DFT results

compound; symmetry; case; experimental value; theory; remark; result
AuCuSi4Sn4; C2; -; -; PBE; -; "mass density 6.570 g/cm3; average nearest-neighbor distance ⟨dNN⟩ 2.566 Å; unit-cell parameter a 6.225 Å; b-axis lattice constant 11.21 Å; cell length c 6.141 Å; β (conventional cell) 90.13 °"
NbCl5 (niobium(V) chloride); I4/m; -; NbCl5 (C2/m): band gap 2.7 eV; optB88-vdW; -; theoretical minimum direct energy gap 1.752 eV
CaPbZr2O6; P4/mmm; -; -; HSE06@PBE; -; theoretical minimum direct energy gap 4.289 eV
ordered Ge0.5Si0.5SSe; P1; P1-ordered, unlike-pair fraction 58%; -; mBJ; doubtful; reciprocal of the direction-averaged inverse hole effective mass 0.869 mₑ
AgSb2Au; Cmmm; -; -; LDA; -; "unit-cell parameter a 3.072 Å; b-axis lattice constant 5.648 Å; cell length c 9.924 Å; mass density 10.58 g/cm3; average nearest-neighbor distance ⟨dNN⟩ 2.909 Å"
MnBi2Te4; R-3m; uniaxial [11-20] strain of -4.5%, laterally clamped; unstrained MnBi2Te4 (R-3m): ordered moment 4.04 μB (for Mn, 10 K, neutron powder diffraction); LDA; -; "largest on-site spin moment 4.101 Bohr magnetons; strain energy 16.94 meV per atom; uniaxial normal stress (compression negative) -4.208 GPa"
ordered SnSTe0.5Se0.5; P3m1; -; -; r2SCAN; -; mean density of states in a window of roughly ±0.4 eV centred on EF 0.216 states/eV per atom
ScB3N4; Pmm2; -; -; LDA; doubtful: it includes the strain energy of another functional's geometry; formation energy per atom -0.77 eV/atom
YC2 (yttrium dicarbide); P6/mmm; -; -; PBEsol; -; "single-crystal elastic constant C13 167.2 GPa; single-crystal elastic constant C33 379.3 GPa; single-crystal elastic constant C44 195.5 GPa; Poisson's ratio from the Hill-averaged bulk and shear moduli 0.261; polycrystalline P-wave velocity 7.640 km/s; shear sound speed (polycrystalline) 4.346 km/s"
ordered Ga0.875In0.125N; Cmmm; -; -; r2SCAN; -; "mass density 7.519 g/cm3; average nearest-neighbor distance ⟨dNN⟩ 2.081 Å; unit-cell parameter a 6.072 Å; b-axis lattice constant 17.18 Å; cell length c 3.028 Å; Ga-site bond length averaged over the 6 nearest neighbours 2.133 Å"
Li2CoSe2; P-4m2; -; -; LDA; not the ground state; net spin moment 0.45 μB per atom
NbS2 (niobium disulphide); -; ultrathin sheet, in-plane εxx = εyy = +6%; -; PBE; -; "mean density of states in a window of roughly ±0.2 eV centred on EF 1.080 states/eV per atom; strain energy 96.99 meV per atom; mean in-plane stress (σxx + σyy)/2 (negative in compression) 6.905 N/m"
Cd5S2Se2Te; I4mm; -; -; PET-MAD-S 1.6 (machine-learned potential); -; "isotropic shear modulus μ (Hill approximation) 26.32 GPa; E_Hill 68.48 GPa; single-crystal elastic constant C11 101.8 GPa; single-crystal elastic constant C12 42.59 GPa; single-crystal elastic constant C13 41.67 GPa; single-crystal elastic constant C33 69.51 GPa"
ordered Cu2Ge0.5Si0.5O4; I-4; -; -; PBEsol; -; "mass density 4.984 g/cm3; average nearest-neighbor distance ⟨dNN⟩ 1.771 Å; unit-cell parameter a 6.995 Å; cell length c 6.577 Å; Cu-site bond length averaged over the 4 nearest neighbours 1.934 Å"
ordered PbS0.2Te0.8; I4/mmm; -0.75% equibiaxial strain in (001); -; PBE; -; V/N 33.4 A^3/atom
CdZn2P2; P-42m; at 15 GPa; -; PBEsol; -; V/N 16.8 A^3/atom
α-cristobalite SiO2; P43212; at 5 GPa; SiO2 (P41212) at ambient pressure: volume 14.27 Å³/atom (diffraction); non-SCC DFTB (tight binding); -; V/N 10.6 A^3/atom
gamma′-WCo3; -; -; -; PET-OMat-S (machine-learned potential); -; "polycrystalline P-wave velocity 5.741 km/s; shear sound speed (polycrystalline) 3.150 km/s; elastic Debye temperature θD 462.2 K"
Ti2CoCu; P4/mmm; +4.5% [100]/[001] shear strain; -; BLYP; -; "mean density of states in a window of roughly ±0.2 eV centred on EF 1.293 states/eV per atom; spin polarization P close to the Fermi level -1.51 %"
ordered GaTe0.25Se0.25S0.5; -; ultrathin sheet, in-plane εxx = εyy = +1%; -; r2SCAN; -; "reciprocal of the direction-averaged inverse hole effective mass 0.224 mₑ; strain energy 1.575 meV per atom; mean in-plane stress (σxx + σyy)/2 (negative in compression) 0.935 N/m"
ordered Zr0.5Ti0.5O2; Cm; +0.8% [010] uniaxial strain; unstrained Zr0.5Ti0.5O2 (alloy, Pbcn): band gap 3.65 eV (diffuse reflectance at room temperature); PBEsol; -; theoretical band-gap energy 3.09 eV
BiOI (bismuthyl iodide); -; ultrathin sheet, uniaxial Δa/a0 = +3%, with a the shortest lattice vector; -; PBE0@PBE; -; theoretical minimum direct energy gap 3.359 eV
MnRuGa2; P4/mmm; -; -; PET-OMat-S (machine-learned potential); -; "single-crystal elastic constant C44 53.15 GPa; Poisson's ratio from the Hill-averaged bulk and shear moduli 0.322; polycrystalline P-wave velocity 4.520 km/s; shear sound speed (polycrystalline) 2.316 km/s; elastic Debye temperature θD 320.4 K"
MoGeSi; Cmcm; +1% biaxial strain in the (010) plane; -; PBE; -; "strain energy 3.521 meV per atom; avg. in-plane stress (+ = tension) 3.994 GPa"
CsCl-type InY; -; -; -; PBEsol; without LO-TO splitting; maximum zone-center phonon frequency (no LO-TO splitting) 134 1/cm
PbRuO3; Pm-3m; -; -; LDA (VWN); -; "electronic DOS g(EF) 0.704 states/eV per atom; spin polarization P close to the Fermi level 2.15 %; largest on-site spin moment 0.685 Bohr magnetons"
MgCd2ZnTe4; I-4; -; -; PBE; -; reciprocal of the direction-averaged inverse hole effective mass 0.223 mₑ
FeCoZnSi; F-43m; -; -; PBE; -; "unit-cell parameter a 5.786 Å; mass density 7.141 g/cm3; average nearest-neighbor distance ⟨dNN⟩ 2.505 Å; shortest bond length from Co to its first coordination sphere 2.505 Å; d_max from Co to its first coordination shell 2.505 Å"
LuTaO4 (lutetium orthotantalate); P2/c; +0.75% [100] uniaxial strain; -; PBE; -; "strain energy 0.353 meV per atom; uniaxial normal stress (compression negative) 1.211 GPa"
ordered HgS0.625Se0.375; P3m1; -; -; SCAN; doubtful: it includes the strain energy of another functional's geometry; formation energy per atom -0.22 eV/atom
Zr2Hf3N5; R-3m; -; -; PBE; -; mean density of states in a window of roughly ±0.2 eV centred on EF 0.332 states/eV per atom
MoVC2; P-3m1; -; -; PBE; -; formation energy per atom -0.15 eV/atom